According to HSE06 with spin-orbit coupling where it matters, at 300 K, ordered CdTe0.875Se0.125 (F-43m) has a m*_DOS,h (HSE06) of 0.81 m0. At the DFT-r2SCAN level, polar orthorhombic zirconia shows an elastic shear modulus of 107 GPa and a modulus of elasticity in tension of 273 GPa. Measurements on ZrO2 (monoclinic, P21/c) find a shear modulus of 97 GPa (polycrystal, extrapolated to zero porosity). Measurements on ZrO2 (phase not stated) find a Young's modulus of 190 GPa (298 K). At the DFT-r2SCAN level, the (221) facet of V2WRe (Fm-3m) shows a surface energy per unit area of 3.71 J/m^2. At the DFT-r2SCAN level, the (20-25) surface of Ta6Zn7 (R-3m) shows a surface energy per unit area of 2.41 J/m^2. At the DFT-r2SCAN level, Cu2HgSiTe3S (Cm) shows a total magnetic moment per atom of 0.00 μB per atom. According to DFT (LDA), FeSi-type PtAl has a ΔEf of -1.08 eV atom⁻¹. Measurements on it find a formation enthalpy of -47.95 kcal/mol (298 K). According to DFT-HSE06, CuTe7Se8O32 (P1) has a computed band gap of 3.72 eV. According to DFT-r2SCAN, the (001) facet of Hf2CuSi2 (C2/m) has a workfunction of 4.81 eV. According to DFT-HSE06, MnGaF5 (C2/c) has a computed direct gap Eg^dir of 4.85 eV and a computed E_gap with SO coupling of 4.83 eV. At the DFT-r2SCAN level, Cu5Sn2S7 (C2) shows an average volume per atom of 19.5 Å3/atom. Measurements on it find a volume of 19.59 Å³/atom (293 K, diffraction). At the DFT-r2SCAN level, the (01-15) surface of Nd2Ga2Sb (R-3m) shows a workfunction of 3.97 eV. At the DFT-r2SCAN level, Ba18Sr35CdO54 (P1) shows a computed band gap of 3.20 eV. According to DFT-HSE06, SrTiO3 (R3m) has a computed direct gap Eg^dir of 4.04 eV, a computed E_gap with SO coupling of 3.56 eV, a ρ_calc of 5.13 g/cm^3 and a ΔE vs. competing phases of -36 meV atom⁻¹. Experimentally, SrTiO3 (Pm-3m) has a density of 5.12 g/cm³ (293 K). Experimentally, SrTiO3 (cubic perovskite, Pm-3m) has a smallest direct gap of 3.77 eV (single crystal, 300 K, spectroscopic ellipsometry). Experimentally, SrTiO3 (perovskite) has a band gap of 3.2 eV (indirect, approximate). At the DFT-HSE06 level, SrBiMnFeO6 (R3) shows a computed direct gap Eg^dir of 2.80 eV, a ρ_calc of 7.22 g/cm^3 and a ΔE vs. competing phases of 28 meV atom⁻¹. At the DFT-r2SCAN level, the (021) facet of TiPtZn2 (Cmcm) shows a surface energy per unit area of 1.55 J/m^2. At the DFT-r2SCAN level, Ruddlesden–Popper Ba3Zr2O7 (remark: no self-trapped carrier was found) shows a stabilization energy due to electron self-trapping of 0.00 eV. According to DFT-r2SCAN, LaNi6Si4 (P-6m2) has a B0 of 175 GPa. According to DFT-r2SCAN, Y36W5TeO72 (P-1) has a ρ_calc of 5.82 g/cm^3, a ΔE vs. competing phases of 0 meV atom⁻¹ and a cohesive energy of 7.05 eV atom⁻¹. According to DFT-r2SCAN, the (111) facet of L21 Co2FeGe has a workfunction of 4.68 eV. According to r2SCAN+rVV10, Ir2Pt (P-3m1) has a ΔEf of 0.05 eV atom⁻¹. According to DFT-r2SCAN, LiY16Si31 (Fmm2) has a ρ_calc of 4.17 g/cm^3, a ΔE vs. competing phases of 85 meV atom⁻¹, a cohesive energy of 4.99 eV atom⁻¹ and an electronic density of states at the Fermi level N(EF) of 0.52 per eV per atom. At the r2SCAN+rVV10 level, Zn3WO6 (R3) shows a ΔEf of -1.93 eV atom⁻¹. At the the Bethe-Salpeter equation (on r2SCAN's bands) level, Ga(NO2)(NO3)4 (C2) (gap: HSE06) shows a S1 exciton binding energy (BSE) of 1.988 eV, an E(first non-dark singlet) − E(S1) of 171 meV and a singlet–triplet exchange splitting of the lowest exciton of 454.2 meV. At the DFT-HSE06 level, Sm3TmO6 (Ia-3) shows a ρ_calc of 7.57 g/cm^3 and a ΔE vs. competing phases of 10 meV atom⁻¹. According to DFT-r2SCAN, the (10-10) facet of Mn2GaC MAX phase (P63/mmc) (remark: on (10−10), next to Ga and Mn) has a r2SCAN N2* dissociation barrier of 2.50 eV, a r2SCAN N2(g) dissociative chemisorption barrier of 2.41 eV, a r2SCAN energy of N2 fragments coadsorbed on neighboring sites of 0.43 eV and a r2SCAN transition-state energy for N2 dissociation of 2.410 eV. At the r2SCAN, of the electrons alone, at long wavelengths level, Ge3Sb2O9 (P63/m) shows a double refraction of 0.067 and a refractive index of 1.884. At the DFT-r2SCAN level, Li2SbF5 (Cm) shows a self-trapped hole level depth of 3.40 eV, a hole self-trapping energy of 1.47 eV and a hole polaron migration barrier of 0.526 eV. According to r2SCAN+U, the (0001) surface of LaY7Cr8Te8O48 (P-1) has a VBM depth below vacuum of 6.25 eV. According to DFT (LDA), ScHfSn (P4/nmm) has a ρ_calc of 8.66 g/cm^3, a ΔE vs. competing phases of 12 meV atom⁻¹ and an electronic density of states at the Fermi level N(EF) of 0.72 per eV per atom. At the HSE06+D3 level, Cu2HgGeTe2Se2 (C2) shows an average volume per atom of 24.7 Å3/atom. According to DFT-r2SCAN, the (11-21) surface of Ca3Ga3NbSi2O14 (P321) has a surface energy per unit area of 1.12 J/m^2. According to r2SCAN+rVV10, without spin-orbit coupling, averaged at 300 K, over all directions, Ag2AlBS4 (I-4) has an average hole effective mass of 1.11 m0.